First-principles data

Ag2MgSiTe4 in I-4 was studied in r2SCAN+rVV10, where its atomic volume equals 30.7 Å^3/atom.
Within r2SCAN, NaScS2 in R-3m is found to have an atomic volume of 20.1 Å^3/atom.
Within r2SCAN+rVV10, CrCl2F in C2/m is found to have an atomic volume of 20.1 Å^3/atom.
In experiments on GeHgTe4Tl2 (I-42m), the volume is 30.85 Å³/atom (175 K, diffraction). tetragonal GeHgTe4Tl2 in I-42m, #121 was studied in r2SCAN+rVV10, where its atomic volume equals 31.6 Å^3/atom.
Experiment gives CuAl2 (I4/mcm) a volume of 14.96 Å³/atom (diffraction). theta-CuAl2 in I4/mcm was studied in r2SCAN, where its atomic volume equals 14.3 Å^3/atom.
Within r2SCAN, tetragonal FeLiP in P4/nmm, #129 is found to have an atomic volume of 14.0 Å^3/atom.
Within r2SCAN+U, rhombohedral Cl3CuMn in R-3, #148 is found to have an atomic volume of 21.9 Å^3/atom.
tetragonal Fe2Zn3 in I4/mmm, #139 was studied in r2SCAN, where its atomic volume equals 12.8 Å^3/atom.
Experimentally, MnTe (P63/mmc) has a volume of 26.62 Å³/atom (diffraction). zinc-blende manganese monotelluride was studied in r2SCAN+rVV10, where its atomic volume equals 30.9 Å^3/atom.
Within r2SCAN+U, tetragonal CrO6PtSb in P42nm, #102 is found to have an atomic volume of 10.8 Å^3/atom.
Ti3Zn in Pm-3m was studied in r2SCAN, where its atomic volume equals 16.1 Å^3/atom.
Within r2SCAN, trigonal AgAlZn in P3m1, #156 is found to have an atomic volume of 15.8 Å^3/atom.
Within r2SCAN, cubic double perovskite strontium magnesium tungstate (no spin) is found to have an atomic volume of 12.4 Å^3/atom.
Within r2SCAN, Al2C3Ti5 MAX phase is found to have an atomic volume of 13.2 Å^3/atom.
tetragonal Ga5HfMn2 in I4/mmm, #139 was studied in r2SCAN, where its atomic volume equals 15.3 Å^3/atom.
Within optB86b-vdW, tetragonal Au2Be in I4/mmm, #139 is found to have an atomic volume of 14.3 Å^3/atom.
trigonal H6K2LiMn in P-3m1, #164 was studied in r2SCAN, where its atomic volume equals 13.4 Å^3/atom.
Within r2SCAN, cubic TiW3 in Fm-3m, #225 is found to have an atomic volume of 15.8 Å^3/atom.
Zr3Ni4Sb4 in I-42m was studied in r2SCAN, where its atomic volume equals 20.1 Å^3/atom.
Within r2SCAN, Zn3Ga2Te6 in C2 is found to have an atomic volume of 30.0 Å^3/atom.
orthorhombic BrF8OP in Pna21, #33 was studied in r2SCAN+rVV10, where its atomic volume equals 13.1 Å^3/atom.
Cd2Zn2Te3Se in C2 was studied in r2SCAN+rVV10, where its atomic volume equals 29.6 Å^3/atom.
In experiments on Ca2PbO4 (Pbam), the volume is 13.73 Å³/atom (diffraction). Within r2SCAN, Ca2PbO4 in Pbam is found to have an atomic volume of 13.8 Å^3/atom.
Within r2SCAN+rVV10, SnI2Br2 in C2/c is found to have an atomic volume of 40.3 Å^3/atom.